Simulation summary

* K3Ag3P2 (space group R-3m, #166): r²SCAN+rVV10 volume 26 Å³/atom
* InSb3Te6 (space group P21/m, #11): strained cells' levels (r²SCAN, without spin-orbit coupling) electrons' deformation potential 2.7 eV
* La2SbO (space group P4/nmm, #129): the Boltzmann equation for a metal (on r²SCAN's electron-phonon coupling, with PBEsol's spin-orbit correction) mean free path of electrons at 300 K in r2SCAN, with any correction for spin-orbit coupling 5.2 nm, phonon-limited resistivity at 300 K 46.94 μΩ cm, resistivity at 300 K of a square wire 8 nm wide in r2SCAN, with any correction for spin-orbit coupling 44.3 μΩ cm, Drude lifetime of the electrons at 300 K in r2SCAN, with any correction for spin-orbit coupling 10.1 fs, ratio of the highest to the lowest resistivity by direction in r2SCAN, with any correction for spin-orbit coupling 7.97, phonon-limited resistivity at 300 K along the best direction in r2SCAN, with any correction for spin-orbit coupling 33.25 μΩ cm
* NiCr2S4 (space group C2/m, #12): hybrid DFT (HSE06) calculated least direct gap 1.65 eV
* Na3MoN3 (space group Cc): r²SCAN, of the electrons alone, at long wavelengths birefringence 0.300, refractive index 2.144
* PrSi (space group Pnma, #62): DFT (r2SCAN) shear modulus 54 GPa, Young's modulus 132 GPa
* half-Heusler TiNiSn (space group F-43m, #216): Boltzmann equation in r²SCAN share of the lattice thermal conductivity that is tunnelling between modes at 300 K by the Boltzmann equation in r2SCAN 0.48 %, ratio of the best direction's lattice thermal conductivity to the worst's at 300 K by the Boltzmann equation in r2SCAN 1.00, lattice thermal conductivity in its worst direction at 300 K by the Boltzmann equation in r2SCAN 17.69 W/(m K), mean width of the phonons, as a share of their frequency, at 300 K by the Boltzmann equation in r2SCAN 0.57 %, mean lattice thermal conductivity at 300 K by the Boltzmann equation in r2SCAN 17.69 W/(m K), mean lattice thermal conductivity in r2SCAN at 300 K in grains of 20 nm 4.28 W/(m K); vs expt.: thermal conductivity 9.3 W/(m K) (300 K)
* orthorhombic Ba2SiO4 (space group Pnma, #62): DFT (r2SCAN) share of the positive part of the expansion at 300 K that modes with a negative Grüneisen parameter cancel, by r2SCAN 0.00 %, mean linear thermal expansion at 300 K in the full quasi-harmonic approximation by r2SCAN 16.1 10⁻⁶/K, mismatch between 5 × 10⁻⁶/K and the mean linear thermal expansion from 300 to 1000 K by r2SCAN 10.46 10⁻⁶/K
* Cd3MnTe4 (space group Pmm2, #25): DFT (r2SCAN) calculated band gap 1.6 eV
* Fe5Ni4 (space group I4/mmm, #139): phonons alone in PBEsol, with the spins held in order, at 300 K phonon-limited mean free path of electrons at 300 K 52.7 nm, phonon-limited resistivity at 300 K 3.08 μΩ cm
* Ti3GaO (space group Pm-3m, #221): r²SCAN, with independent particles film's extinction coefficient k at 193 nm 2.54, film's refractive index n at 193 nm 0.97, thickness for an optical density of 3 at 193 nm 44 nm
* BaCrTeO6 (space group C2, #5): Boltzmann equation in r²SCAN+U share of the lattice thermal conductivity that is tunnelling between modes at 300 K by the Boltzmann equation in r2SCAN+U 7.73 %, mean width of the phonons, as a share of their frequency, at 300 K by the Boltzmann equation in r2SCAN+U 2.78 %
* Rb2CdGeTe4 (space group I-42m, #121): DFT (r2SCAN) shear modulus 10 GPa, Young's modulus 24 GPa
* Heusler Co2HfGa: DFT (r2SCAN) shear modulus 95 GPa, Young's modulus 239 GPa
* gamma-Zn3(PO4)2: DFT (r2SCAN) electronic permittivity by r2SCAN 2.82
* MnIrCl6 (space group Fm-3m): DFT (r2SCAN) density 3.45 g/cm³, energy above competing phases 274 meV/atom, cohesive energy 3.03 eV/atom, states at Fermi level 0.54 per eV per atom